Calculated properties

With r2SCAN meta-GGA, we obtain for LaCoSi2 (space group Cmcm) a density of 5.896 g/cm3, a mean nearest-neighbour (NN) spacing of 2.501 Å, a lattice constant a of 4.233 Å, a length of lattice vector b of 16.55 Å, a c of 4.084 Å and an average Si-site bond length (first coordination sphere) of 2.351 Å.

Calculations on hexagonal Cd$_{3}$Ni$_{2}$Zr (space group P6/mmm) with DFT (PBEsol) yield an enthalpy of formation of 0.06 eV atom⁻¹.

Calculations on hexagonal Fe$_{3}$Cr (space group P$\bar{6}$m2) with DFT (PBEsol) yield a density of 8.959 g/cm3, a mean nearest-neighbour (NN) spacing of 2.393 Å, a lattice constant a of 2.446 Å, a c of 7.851 Å and a d$_{min}$(Fe–any atom) of 2.375 Å.

With HSE06 hybrid DFT, we obtain for La2AuCu (space group Pmc21) an enthalpy of formation of -0.52 eV atom⁻¹.

With DFT-LDA, we obtain for Heusler FeCo$_{2}$Ge an average volume per atom of 10.9 Å³ per atom.

With PET-OMAD-S+D3(BJ) (machine-learned potential), we obtain for orthorhombic AlInSe$_{3}$ (space group Cmc2$_{1}$) (under biaxial strain of +3% in the (010) plane, other dimensions fixed) an E$_{strain}$ of 16.33 meV/atom and a direction-averaged in-plane stress σ$_{ip}$ (positive for tension) of 3.392 GPa.

Calculations on a 2D slab of ReMoS$_{4}$ (+1.5% in-plane biaxial strain) with DFT-LDA yield a density of states within about 0.2 eV of the Fermi energy of 0.532 states/eV per atom.

With r2SCAN meta-GGA, we obtain for trigonal CdGeTeO$_{6}$ (space group P312) a calculated direct band gap of 3.091 eV.

Calculations on monoclinic SnGeSSe$_{3}$ (space group P2$_{1}$/m) with HSE06+D3 yield a lattice constant a of 6.298 Å, a length of lattice vector b of 3.659 Å, a c of 12.63 Å, a density of 5.253 g/cm3, a mean nearest-neighbour (NN) spacing of 2.528 Å and a lattice parameter β (conventional cell) of 90.31 deg.

Calculations on tetragonal ZrRb$_{2}$ClBr$_{5}$ (space group I4mm) with DFT (PBEsol) yield a calculated band gap E$_{g}$ of 2.62 eV.

Calculations on rhombohedral Mg$_{3}$BeS$_{2}$Te$_{2}$ (space group R3m) with r2SCAN meta-GGA yield a Debye temperature from elastic constants of 282.4 K.

Calculations on monoclinic PdSBr (space group C2/m) (ε$_{biax}$ = -1.5% in the (001) plane) with HSE06 hybrid DFT yield a calculated direct band gap of 1.805 eV.

With DFT (PBEsol), we obtain for rhombohedral PtErO$_{2}$ (space group R$\bar{3}$m) (lattice parameters set to ErNiO$_{2}$ values) (remark: doubtful) a density of states within about 0.2 eV of the Fermi energy of 1.284 states/eV per atom, a mean magnitude of the group velocity on the Fermi surface of 1.570 10⁵ m/s and a degree of spin polarisation around E$_{F}$ of -46.80 %.

Calculations on monoclinic Bi$_{2}$AsSe$_{2}$ (space group C2/m) (under 8 GPa) with SCAN+rVV10 yield an average volume per atom of 24.0 Å³ per atom.

Calculations on trigonal MgSb$_{2}$O$_{6}$ (magnesium antimonate) (space group P$\bar{3}$1m) with DFT (PBEsol) yield an enthalpy of formation of -1.83 eV atom⁻¹. Experiment gives MgSb2O6 (P42/mnm) a formation enthalpy of -1733 kJ/mol (at 298 K, from the Gibbs energy and entropy).

Calculations on monoclinic Ni$_{4}$PdCo$_{3}$ (space group C2/m) with MGGAC (remark: doubtful: the run may have ended in a false, metastable or unconverged electronic or spin state) yield a total magnetic moment per atom of 1.10 μ_B/atom.